DFT results

O₃PbTi (R3m, rhombohedral); hybrid DFT (HSE06); theoretical energy band gap: 3.55 eV
half-Heusler NiSbSc, temperature: 300; hybrid DFT (HSE06); c-axis κl at room temperature obtained by solving the BTE at the HSE06 level: 14.43 W/(m·K); increase in lattice thermal conductivity on isotopic purification at room temperature (HSE06): 3.5 %; vs experiment: thermal conductivity 8.1 W/(m K) (295 K, measured total)